Simulation summary

| Formula | Symmetry | Case | Functional | Remark | Result | measured |
|---|---|---|---|---|---|---|
| Ga1 In1 N2 | P3m1 | - | PBEsol | doubtful: it includes the strain energy of another functional's geometry | formation energy -0.2 eV per atom | - |
| Sc2FeO3S | P-6m2 | - | PBEsol | - | magnetic moment 0.5 μB per atom | - |
| O4 Si1 Zr1 | P21 | - | HSE06@PBE | - | calculated band gap 4.3 eV | O4 Si1 Zr1 (phase not stated): band gap = 6.5 eV (approximate) |
| palladium(II) selenide (PdSe) | Fm-3m | - | PBEsol | - | volume 18 Å³ per atom | PdSe (P42/mbc): volume = 19.50 Å³/atom (153 K, diffraction) |
| Pb1 S3 Zr1 | Pnma | -2.4% biaxial strain in the (010) plane | PBE | - | longest distance from S to its first shell of neighbours 2.925 Å; strain normal to the (010) plane 0.793 % | - |
| Br5 I1 Rb2 Sn1 Sr1 | Pmmm | at 2 GPa | LDA | - | calculated smallest direct gap 0.678 eV | - |
| SiZrCrN3 | P3m1 | - | PBE | - | magnetic moment 0.0 μB per atom | - |
| Al1 Bi1 O3 | R3m | -2.4% biaxial strain in the (0001) plane | MACE-MPA-0 (machine-learned potential) | - | volume 11 Å³ per atom | - |
| Co1 Ru7 | P4/mmm | +1.6% uniaxial strain along [001], other dimensions held | PBE | - | density of states within about 0.2 eV of the Fermi level 1.139 states/eV per atom | - |
| Te3 Tl5 | I4/mcm | - | PBEsol | - | lattice constant a 8.785 Å; lattice constant c 12.71 Å; density 9.513 g/cm³; mean distance to the nearest neighbour 3.159 Å; shortest distance from Tl to its first shell of neighbours 3.153 Å; longest distance from Tl to its first shell of neighbours 4.036 Å | a = 8.93, c = 12.598 Å (X-ray diffraction), density = 9.29 g/cm³ (Cr5B3 type, X-ray density, X-ray diffraction) |
| α-tin monoxide | - | started as Cmce | PBE+D3(BJ) | - | density of states within about 0.4 eV of the Fermi level 0.043 states/eV per atom; shear modulus (Hill average) 25.84 GPa; Young's modulus (Hill average) 64.11 GPa; elastic constant C11 92.74 GPa; elastic constant C12 82.16 GPa; elastic constant C13 13.63 GPa | - |
| O6 Pb1 Sr2 Ti1 | P4/mmm | - | SevenNet-0 (machine-learned potential) | - | volume 14 Å³ per atom | - |
| Ag3Zn3Pb2 | Pmm2 | - | PBEsol | doubtful: it includes the strain energy of another functional's geometry | formation energy 0.1 eV per atom | - |
| Ba2 O6 Sn1 Zr1 | P4/mmm | - | PBE | - | electron effective mass 0.32 electron masses | - |
| Ge1 S4 Sb2 | R3m | -1% uniaxial strain along [0001] | r²SCAN+rVV10 | - | energy relative to the unstrained cell 0.210 meV/atom; uniaxial stress, positive in tension -0.285 GPa | - |
| Pb1 Pt6 Sb1 | P4/mmm | - | MACE-MPA-0 (machine-learned potential) | - | formation energy -0.1 eV per atom | - |
| lanthanum hexaboride (LaB6) | Pm-3m | at 7.5 GPa | LDA | - | density of states within about 0.2 eV of the Fermi level 0.123 states/eV per atom | - |
| Be2 F6 Zn1 | C222 | +2.4% biaxial strain in the (001) plane | r2SCAN | - | longest distance from Be to its first shell of neighbours 1.557 Å; strain normal to the (001) plane -3.555 % | - |
| YGaAl6O12 | P1 | - | HSE03 | - | calculated smallest direct gap 5.471 eV | - |
| Al4 Ge1 Hf1 O14 Si2 | Cm | - | HSE06 | - | calculated smallest direct gap 5.894 eV | - |
| AgCuAl | P3m1 | -1.2% uniaxial strain along [0001] | PBEsol | - | density of states within about 0.2 eV of the Fermi level 0.305 states/eV per atom; mean Fermi velocity 9.159 10⁵ m/s; uniaxial stress, positive in tension -1.937 GPa | - |
| Hf2 O8 Ti1 Zr1 | Cmmm | - | r2SCAN | - | formation energy -3.7 eV per atom | - |
| Co2 Fe1 | C2/m | +1.5% uniaxial strain along [001], other dimensions held | PBEsol | - | magnetic moment 1.9 μB per atom | - |
| MgZn2-type HfAl2 | - | - | PBE | - | calculated band gap 0.0 eV | - |
| Ge1 Ir1 Ni1 Si1 | Pmn21 | - | MACE-MPA-0 (machine-learned potential) | - | volume 14 Å³ per atom | - |
| Li1 Na1 O6 Ta2 | R32 | - | SevenNet-l3i5 (machine-learned potential) | without LO-TO splitting | highest zone-center phonon 899 cm⁻¹ | - |
| Ge6 Ti1 V1 W1 | P2 | -1.2% uniaxial strain along [010] | PBE | - | lattice constant a 4.893 Å; lattice constant b 6.620 Å; lattice constant c 4.904 Å; density 8.658 g/cm³; mean distance to the nearest neighbour 2.606 Å; shortest distance from Ti to its first shell of neighbours 2.632 Å | - |
| AlB2As3 | Cmc21 | at 16 GPa | MACE-MPA-0 (machine-learned potential) | - | volume 15 Å³ per atom | - |
| hcp titanium | - | - | PBEsol | - | elastic Debye temperature 399.9 K | Debye temperature = 420 K (α, calorimetric) |
| rocksalt chromium monotelluride | - | - | PET-OMat-S (machine-learned potential) | - | shear modulus (Hill average) 26.07 GPa; Young's modulus (Hill average) 68.27 GPa; elastic constant C11 126.6 GPa; elastic constant C12 26.23 GPa; elastic constant C44 16.27 GPa; Poisson's ratio (Hill average) 0.309 | - |
| O5 Sn1 W1 | Pm | +3.6% uniaxial strain along [001] | PBE | - | energy relative to the unstrained cell 4.322 meV/atom; uniaxial stress, positive in tension 2.626 GPa | - |
| SRO (SrRuO3) | I4/mcm | - | r2SCAN | - | magnetic moment 0.4 μB per atom | SrRuO3 (GdFeO3-type orthorhombic perovskite, Pnma): saturation moment per atom = 0.32 μB (approximate) |